Task: estimate the PET-MAD-S 1.6 (machine-learned potential) result for Cs₂SnI₆ double perovskite.
Answer: atomic volume 44.9 A^3/atom
Experimentally, it has a volume of 43.67 Å³/atom (293 K, diffraction).

Task: estimate the r2SCAN result for a two-dimensional structure of MoSSe (space group No. 186) (2 layers thick) (remark: doubtful).
Answer: VBM depth below vacuum 6.04 eV

Task: estimate the PBEsol result for Ge₂SiC (1 0 0) (space group No. 31) (slab thickness = 6.2 Å).
Answer: average distance from each atom to its closest neighbor 2.019 Å, film thickness (nucleus to nucleus) 4.545 Å and minimum distance between any two atoms 1.772 Å

Q: What does PBEsol give for a neutral H interstitial defect (Hᵢ) in Al₄GeO₈ (space group No. 12) (calculated in a cell of 26 atoms)?
A: The largest displacement magnitude among host-lattice atoms is 0.282 Å.

Q: What does PBE give for zincblende CdSe (space group No. 216)?
A: The K_0 is 45 GPa.
Measurements on CdSe (P63mc) find a bulk modulus of 55 GPa.

Task: estimate the HSE06@PBE result for NaLiTaNbO₆ (space group No. 146).
Answer: calculated bandgap 5.09 eV

Q: What does PBEsol give for EuGa₄ (space group No. 139)?
A: The net magnetic moment μ is 1.38 μB per atom.
Experiment gives it a saturation moment per atom of 1.38 μB (single crystal, in a saturating field, saturation magnetization).

Q: What does r2SCAN+D4 give for a neutral vacancy on the As sublattice (V_As) (site 5 of 6) in Ga₇AlAs₈ (space group No. 6) (32-atom supercell, referenced to the pure elements) (remark: doubtful: it includes the strain energy of another functional's geometry)?
A: The formation energy E_f is 3.85 eV.